{"compound": "YAuSi", "space_group": "P63/mmc", "experiment": "YAuSi (P63mc): volume = 20.03 Å³/atom (diffraction)", "method": "DFT (r2SCAN)", "average volume per atom [A^3/atom]": 20.7}
{"compound": "intermetallic CaMgNi", "space_group": "P-62m", "method": "DFT (r2SCAN)", "average volume per atom [A^3/atom]": 20.9}